First-principles data

Task: estimate the PBE+D3(BJ) result for RbO3Cl (space group R3m).
Answer: V/N 17.9 Å³/atom
Measurements on it find a volume of 17.51 Å³/atom (diffraction).

Q: What does SCAN give for CuAu-ordered AlGaN2?
A: The V/N is 10.8 Å³/atom.

Q: What does r²SCAN+D3(BJ) give for GaSrSiH (space group P3m1)?
A: The V/N is 18.5 Å³/atom.
As measured, it has a volume of 19.00 Å³/atom (diffraction).

Task: estimate the PET-MAD-S 1.6 (machine-learned potential) result for B2 RuZr.
Answer: V/N 17.5 Å³/atom
Experimentally, it has a volume of 17.21 Å³/atom (diffraction).

Q: What does GFN1-xTB (tight binding) give for GeSi3 (space group R3m)?
A: The V/N is 22.5 Å³/atom.

Task: estimate the PET-OMat-S (machine-learned potential) result for Zn3Ti (space group Fm-3m).
Answer: V/N 15.0 Å³/atom
Measurements on Zn3Ti (Pm-3m) find a volume of 15.20 Å³/atom (diffraction).

Q: What does r2SCAN give for Al (space group Fm-3m) (uniaxially strained by +1% along [110])?
A: The V/N is 16.0 Å³/atom.
Measurements on unstrained Al (Fm-3m) find a volume of 16.60 Å³/atom (diffraction).

Task: estimate the PET-MAD-S 1.6 (machine-learned potential) result for RuWAlC (space group P-6m2).
Answer: V/N 12.2 Å³/atom

Task: estimate the PET-OMAD-S (machine-learned potential) result for Ga2AlP2Sb (space group I-4m2).
Answer: V/N 22.8 Å³/atom

Task: estimate the PBEsol result for fluorite-type SrBr2.
Answer: V/N 32.6 Å³/atom
As measured, SrBr2 (P4/n) has a volume of 32.22 Å³/atom (diffraction).

Task: estimate the SCC-DFTB (tight binding) result for cubic diamond (C) (at 6 GPa).
Answer: V/N 5.6 Å³/atom
Experiment gives C (Fd-3m) at ambient pressure a volume of 5.67 Å³/atom (313 K, diffraction).

Task: estimate the PET-OMat-S (machine-learned potential) result for NbC (space group Cmcm).
Answer: V/N 12.5 Å³/atom
In experiments on NbC (Fm-3m), the volume is 11.16 Å³/atom (diffraction).

Task: estimate the PBE result for inverse perovskite InLa3N.
Answer: V/N 27.2 Å³/atom
Measurements on InLa3N (Pm-3m) find a volume of 26.96 Å³/atom (diffraction).

Q: What does LDA give for hexagonal ZnTe (space group P6_3mc)?
A: The V/N is 27.3 Å³/atom.
Experimentally, ZnTe (P63mc) has a volume of 27.59 Å³/atom (diffraction).

Q: What does PET-MAD-S 1.6 (machine-learned potential) give for CuAu-I AlGaAs2?
A: The V/N is 22.9 Å³/atom.

Q: What does MACE-MPA-0 (machine-learned potential) give for rock-salt ScAs (under biaxial strain of -2.4% in the (001) plane)?
A: The V/N is 19.9 Å³/atom.
In experiments on unstrained ScAs (Fm-3m), the volume is 20.39 Å³/atom (diffraction).

Task: estimate the PET-OMat-S (machine-learned potential) result for Zr2CN (space group R-3m).
Answer: V/N 12.6 Å³/atom

Q: What does PET-MAD-S 1.6 (machine-learned potential) give for Cu2SrSb2 (space group P-3m1)?
A: The V/N is 24.8 Å³/atom.

Task: estimate the PBEsol result for SnSrGe (space group P-6m2).
Answer: V/N 28.5 Å³/atom

Q: What does PBEsol give for zinc-blende ZnS (space group F-43m) (at 10 GPa)?
A: The V/N is 17.3 Å³/atom.
When ZnS (F-43m) at ambient pressure is measured, the volume is 19.78 Å³/atom (diffraction).

Q: What does PBEsol give for Al2InN3 (space group I-4m2) (under biaxial strain of -1.5% in the (001) plane)?
A: The V/N is 11.8 Å³/atom.

Q: What does PBEsol give for PdAl (space group P213)?
A: The V/N is 14.3 Å³/atom.

Q: What does PBEsol give for beta-cristobalite SiO2 (space group I-42d) (uniaxially strained by -2% along [001])?
A: The V/N is 15.2 Å³/atom.
Experiment gives unstrained SiO2 (P3221) a volume of 13.03 Å³/atom (diffraction).

Task: estimate the LDA result for 4H-Ag (space group P6_3/mmc) (under biaxial strain of -3% in the (0001) plane).
Answer: V/N 15.7 Å³/atom
Experimentally, unstrained Ag (P63/mmc) has a volume of 18.04 Å³/atom (diffraction).

Task: estimate the PBEsol result for Au2Lu (space group I4/mmm).
Answer: V/N 19.3 Å³/atom

Q: What does PBEsol give for rock-salt BaTe (space group Fm-3m) (+2% biaxial strain in the (001) plane)?
A: The V/N is 43.4 Å³/atom.
In experiments on unstrained BaTe (Fm-3m), the volume is 42.62 Å³/atom (diffraction).

Q: What does PBEsol give for Pd2SrP2 (space group I4/mmm)?
A: The V/N is 17.2 Å³/atom.
When it is measured, the volume is 17.48 Å³/atom (diffraction).

Q: What does MACE-MPA-0 (machine-learned potential) give for WGeC2 (space group R3m)?
A: The V/N is 12.4 Å³/atom.

Q: What does optB88-vdW give for Ca2PI (space group R-3m) (at 2 GPa)?
A: The V/N is 27.9 Å³/atom.
Measurements on Ca2PI (R-3m) at ambient pressure find a volume of 29.75 Å³/atom (diffraction).

Q: What does LDA give for CoAs (space group P63/mmc)?
A: The V/N is 13.0 Å³/atom.
Measurements on CoAs (Cmcm) find a volume of 13.43 Å³/atom (diffraction).

Q: What does PET-MAD-S 1.6 (machine-learned potential) give for hexagonal close-packed Lu (at 8 GPa)?
A: The V/N is 24.4 Å³/atom.
Measurements on Lu (P63/mmc) at ambient pressure find a volume of 29.69 Å³/atom (diffraction).

Q: What does PBE give for W2CSi (space group P-6m2)?
A: The V/N is 12.7 Å³/atom.